Computed values

BaInP (100) in Pnma, #62, 7.6 Å film by r2SCAN → mean nearest-neighbour distance 2.675 Å, distance between the top and bottom atomic planes of the slab 5.983 Å, smallest interatomic separation 2.440 Å
In3GaP4 (100) in I-42m, #121, 14.4 Å film by MS-PBEl → calculated bandgap energy 1.48 eV; vs experiment: In0.75Ga0.25P (P63mc): band gap 1.6 eV (nanostructure, 10 K, photoluminescence assigned to band-to-band emission)
Zr3In in I4/mmm, #139, Ta(Zr) (site 1 of 2), 1 in 27 by HSE06 → average DOS within approximately ±0.4 eV of the Fermi level 0.703 states/eV per atom
ScZrSnC (11-20) in P-6m2, #187, 8.3 Å film by LDA → E_vac − EF 3.61 eV
ScPd7Ga2 in I4/mmm by vdW-DF → average DOS within approximately ±0.2 eV of the Fermi level 0.174 states/eV per atom
CdHg3ZnS5 in Cm, #8, V(S)[0] (site 2 of 5), 30-atom cell by HSE06 → calculated largest spacing between adjacent energy levels near the Fermi level 1.332 eV, calculated E_LUMO − E_HOMO 1.332 eV
Mg5CdLa8Ge2 in I4/mmm, #139 by PBEsol → atomic volume 28.4 Å3/atom
Ca2PdAu, (110) thin film, about 10 Å thick, with Ba for the outermost Ca by HSE12 → E_vac − EF 1.99 eV
CsLiCu2Br4 in I222, #23, Cs(i)[0], 32-atom cell, from the pure elements by HSE06 (remark: doubtful: it includes the strain energy of another functional's geometry) → defect formation energy 0.70 eV
Ni5PdC2 in C2, #5 by HSE06 → calculated bandgap energy 0.00 eV
Pt4NiCuAl9 in Cm, #8 by AM05 → average DOS within approximately ±0.4 eV of the Fermi level 0.469 states/eV per atom
La3Y2LuO9 in P3m1, #156, V(Y)[0] (site 1 of 2), 30-atom cell, from the pure elements by r2SCAN → defect formation energy 12.30 eV
PoSe3 in Im-3m, #229, In(Po), 1 in 16 by optPBE-vdW (remark: doubtful: the k-mesh, or the interpolation on it, may be too coarse) → ΔE_sub -1.17 eV
GaAl3Sb4 in I-42m, #121, Bi(Sb), 1 in 20 by PBEsol → ΔE_sub 0.47 eV
Fe3Al2Ge (10-10) in P63/mmc, #194, 8.4 Å film by PBEsol → E_vac − EF 4.49 eV
Mg2CdZnSe4 (010) in Cm, #8, 8.3 Å film by HSE06 → electron affinity χ 3.49 eV
Ba2PdCuN in P4/mmm, As substituting for N, 1 in 6 by PBEsol → average DOS within approximately ±0.4 eV of the Fermi level 0.295 states/eV per atom
ScZr3O in Pm-3m, Ti substituting for Sc, 1 in 8 by r²SCAN+SOC → ΔE_sub -0.06 eV
SiTe2 (silicon ditelluride) in P21/c, #14, isolated sheet, 1 layer by rVV10 → electron affinity χ 3.99 eV
ScZrS3 in P-6c2, #188 by HISS → average DOS within approximately ±0.4 eV of the Fermi level 0.196 states/eV per atom
In7GaP6As2 in Pm, #6, As(P)[0] (site 1 of 6), 32-atom cell, from the pure elements by r²SCAN+D3(BJ) → defect formation energy 0.07 eV
ZrTa8Nb2 (001) in C2/m, #12, 7.1 Å film by r2SCAN → average DOS within approximately ±0.2 eV of the Fermi level 1.073 states/eV per atom
ZrW2O8 (zirconium tungstate), N(O) (1-fold site) in a sheet, 1 in 24 by PBEsol (remark: doubtful) → calculated largest spacing between adjacent energy levels near the Fermi level 2.126 eV
NaAgGa2Se4 in I-4, #82 by PBEsol → transverse wave speed cT in a polycrystalline solid 1.542 km/s, θD from elastic constants 176.2 K